| compound | space group | case | theory | remark | result | lab value |
|---|---|---|---|---|---|---|
| Sr2ZrTiO6 | P4mm | - | DFT (PBEsol) | - | volume per atom 13.2 Å³ per atom | - |
| ordered InP$_{0.25}$Sb$_{0.75}$ | P-4m2 | - | DFT (PBEsol) | - | a-axis length 4.503 angstrom; c-axis lattice parameter 12.70 angstrom; mass per unit volume 5.519 g/cm³; mean nearest-neighbor separation 2.734 angstrom | - |
| PtNiSi | F-43m | under an applied pressure of 10 GPa | WC | - | density of states N(E) averaged over approximately E$_{F}$ ± 0.2 eV 0.562 states/eV per atom; average v$_{F}$ 7.087 10⁵ m/s | - |
| SnCd$_{2}$F$_{6}$ | Cmmm | - | r2SCAN0 | - | calculated band-gap energy 4.44 eV | - |
| A15 Nb$_{3}$Pb | - | - | r2SCAN meta-GGA | doubtful: the average over energy may be far from the value at the Fermi level itself, and can even change the other way | density of states N(E) averaged over approximately E$_{F}$ ± 0.2 eV 1.294 states/eV per atom | - |
| BaCo$_{9}$P$_{5}$ | P6$_{3}$/mmc | - | DFT (PBE) | - | maximum atom-resolved spin moment 0.000 μB | - |
| ordered Ca$_{3}$AsCl$_{1.5}$Br$_{1.5}$ | Pmmm | - | PET-OMAD-S (machine-learned potential) | - | Hill-averaged shear modulus G$_{H}$ 25.22 GPa; Hill-averaged Young's modulus 62.30 GPa; relative energy E$_{rel}$ (reference: P-4m2 ordering) 2.862 meV per atom | - |
| HfGeTi$_{2}$O$_{8}$ | Pmm2 | - | rVV10 | - | conduction-band effective mass 0.53 mₑ | - |
| AgAlO2 | P63/mmc | +4.5% biaxial strain in the (0001) plane | DFT (PBEsol) | - | volume per atom 11.8 Å³ per atom | unstrained AgAlO2 (P63/mmc): volume 11.09 Å³/atom (diffraction) |
| CaCO$_{3}$ | R-3c | under an applied pressure of 5 GPa | DFT (PBEsol) | without LO-TO splitting | highest optical phonon frequency at Γ 1461 cm^-1 | CaCO3 (calcite, R-3c): highest zone-centre phonon 1440 cm⁻¹ (powder, film, micro-Raman) |
| Pt$_{3}$Cd$_{3}$Ga$_{2}$ | Pmm2 | - | DFT (PBEsol) | - | density of states N(E) averaged over approximately E$_{F}$ ± 0.2 eV 0.324 states/eV per atom | - |
| Ba2FeTaO6 | P4/mmm | - | r2SCAN meta-GGA | - | magnetic moment per atom 0.47 μB per atom | - |
| FeSb | P6$_{3}$/mmc | - | DFT (PBEsol) | not the ground state | density of states N(E) averaged over approximately E$_{F}$ ± 0.2 eV 0.872 states/eV per atom; average v$_{F}$ 3.312 10⁵ m/s; spin polarization P close to the Fermi level -38.93 %; maximum atom-resolved spin moment 1.223 μB | - |
| Hf4ZrO10 | C2/m | - | DFT (PBEsol) | doubtful | conduction-band effective mass 0.94 mₑ | - |
| ordered Sn$_{0.25}$Si$_{0.75}$C | P-43m | (111) biaxial strain, ε = -1% | DFT (PBEsol) | - | hole eff. mass (directional harmonic avg.) 0.592 mₑ; E$_{strain}$ 3.736 meV per atom; average in-plane normal stress (+ tensile, − compressive) -5.165 GPa | - |
| LiGaMo2O8 | P-1 | -2.4% biaxial strain in the (010) plane | r2SCAN meta-GGA | - | volume per atom 12.6 Å³ per atom | unstrained LiGaMo2O8 (P-1): volume 12.93 Å³/atom (293 K, diffraction) |
| ZrIn$_{3}$ | Pm-3m | - | DFT (PBEsol) | - | polycrystalline Poisson's ratio ν (Hill average) 0.378; longitudinal sound velocity v$_{l}$ (polycrystalline) 3.697 km/s; polycrystalline transverse sound velocity 1.635 km/s; Debye temperature from elastic wave velocities 196.6 K | - |
| CdSb-type ZnSb | - | +1% strain applied along the [100] axis | r2SCAN+rVV10 | - | E$_{strain}$ 0.623 meV per atom; longitudinal stress in uniaxial tension (+) or compression (−) 0.825 GPa | - |
| ZrSe$_{2}$ | - | isolated sheet, cell parameters taken from PtSe$_{2}$ | r2SCAN meta-GGA | - | E$_{vac}$ − E$_{CBM}$ 5.21 eV | - |
| cubic CsGeI$_{3}$ | - | - | AM05 | - | Hill-averaged shear modulus G$_{H}$ 11.45 GPa; Hill-averaged Young's modulus 28.58 GPa; elastic tensor component C$_{11}$ 43.43 GPa; elastic tensor component C$_{12}$ 6.62 GPa; elastic tensor component C$_{44}$ 8.25 GPa | - |
| TiMo$_{4}$Cr$_{3}$N$_{8}$ | P3m1 | under an applied pressure of 6 GPa | DFT (PBEsol) | - | volume per atom 8.9 Å³ per atom | - |
| AgHF$_{2}$ | R-3m | cell parameters taken from NaHF$_{2}$ | DFT (PBE) | - | static dielectric constant ε$_{0}$ 5.7 | - |
| Fe$_{2}$Co$_{3}$Cu$_{3}$ | P4mm | (001) biaxial strain, ε = +2.4% | EAM (force field) | - | E$_{strain}$ 2.753 meV per atom; average in-plane normal stress (+ tensile, − compressive) 1.309 GPa | - |
| Ga4SeS3 | - | sheet, -0.8% uniaxial strain in its plane, at right angles to a shortest lattice vector | HSE06@PBE | - | calculated band-gap energy 3.19 eV | - |